DFT results

| Compound | Symmetry | Case | Functional | Remark | Result | experiment |
|---|---|---|---|---|---|---|
| ZnP2O6 | C2/c | (001) surface, 9.5 Å film | PW91 | - | electron affinity χ 4.65 eV | - |
| TiV3Co2Pd2Si4 | Pm | - | DFT-PBEsol | - | atomic volume 12.8 Å³ per atom | - |
| GeSb2Te4 | R-3m | Br substituting for Te (next to 3 Sb and 3 Te), 1 in 16 | DFT-PBEsol | - | substitution energy E_sub -0.30 eV | - |
| AlGa2N3(100) surface | Imm2 | 7.9 Å film | DFT-PBEsol | - | computed energy band gap 1.79 eV | AlGa2N3 (alloy, P63mc): band gap 4.09 eV (film, photoluminescence peak) |
| Ga3Al2P4As | Cm | - | WC | - | hole effective mass (harmonic mean over directions) 0.261 m_e | - |
| HfGeO4 | I41/a | Zr substituting for Hf, 1 in 4 | DFT-PBE | - | unit-cell parameter a 4.894 Å; unit-cell parameter c 10.62 Å; mean dopant-site bond length (CN = 8) 2.220 Å; change in average atomic volume 0.475 % | - |
| CdI2-type platinic oxide | - | atomically thin sheet, 1 layer | GLLB-SC | - | computed energy band gap 2.98 eV | PtO2 (P-3m1): band gap 1.3 eV (film, optical) |
| hexagonal GST147 | - | lead atom occupying an antimony lattice site (PbSb) (site 2 of 2), 1 in 12 | DFT (LDA) | doubtful: it includes the strain energy of another functional's geometry | substitution energy E_sub -0.34 eV | - |
| MoReS3Se | P3m1 | neutral rhenium vacancy (VRe), 24-atom cell, from the pure elements | optB88-vdW | doubtful: it includes the strain energy of another functional's geometry | formation energy 0.87 eV | - |
| HfSnS2Se2 | P3m1 | iodine atom occupying a sulfur lattice site (IS) (next to 3 Hf), 1 in 8 | PBE+D3(BJ) | - | substitution energy E_sub 0.73 eV | - |
| Hg4Se3Te | P3m1 | Ag substituting for Hg (site 1 of 4), 1 in 16 | DFT (r2SCAN) | doubtful: the moment doesn't fit the electron count, so bands are partly filled on this k-mesh | total magnetic moment per cell 0.667 μB; highest spin magnetic moment among all atomic sites 0.084 μB | - |
| Pb6Sn4SeS3Te6 | C2 | - | DFT-PBEsol | - | mean nearest-neighbour (NN) distance of selenium for a coordination number of 6 3.062 Å; mean nearest-neighbour (NN) distance of sulfur for a coordination number of 6 3.000 Å | - |
| Sn4Ge3(001) surface | C2/m | 12.1 Å film | DFT-PBEsol | - | electronic DOS in a window of about ±0.2 eV centered on the Fermi energy 0.427 states/eV per atom | - |
| TiTaC2(11-20) surface | R-3m | 7.7 Å film | WC | - | electronic DOS in a window of about ±0.2 eV centered on the Fermi energy 0.341 states/eV per atom | - |
| CdHgSSe | R3m | (11-20) surface, 4.2 Å film | HSEsol | - | electron affinity χ 3.68 eV | - |
| NbWSe2Te2 | P3m1 | neutral tellurium on the selenium site (TeSe) (next to 3 Nb), 24-atom cell, from the pure elements | PET-OMat-S (machine-learned potential) | doubtful: it includes the strain energy of another functional's geometry | formation energy 0.96 eV | - |
| AlBAs2 | R3m | (11-20) surface, 5.5 Å film | DFT-PBE | - | computed minimum direct band gap 0.589 eV | - |
| Si7Ge5N16 | P1 | - | DFT-PBEsol | - | unit-cell parameter a 5.761 Å; unit cell dimension b 7.938 Å; unit-cell parameter c 7.969 Å | - |
| wurtzite SnC | P63mc | neutral O interstitial, 36-atom cell, Sn-rich | MACE-MPA-0 (machine-learned potential) | - | formation energy -0.57 eV | - |
| Hf3Ti | Imm2 | - | WC | - | electronic DOS in a window of about ±0.4 eV centered on the Fermi energy 1.019 states/eV per atom | - |
| LiGaSiO4 | C2/m | neutral H interstitial, 28-atom cell, from the pure elements | DFT (r2SCAN) | - | formation energy 2.99 eV | - |
| tungstia | P-421m | - | DFT-PBE | - | unit-cell parameter a 7.650 Å; unit-cell parameter c 3.923 Å | - |
| Nb3NiZn(110) surface | I4mm | 9.3 Å film | DFT (LDA) | - | computed energy band gap 0.00 eV | - |
| Al | - | (10-10) film, about 7 Å thick | RPBE | - | work function 3.92 eV | - |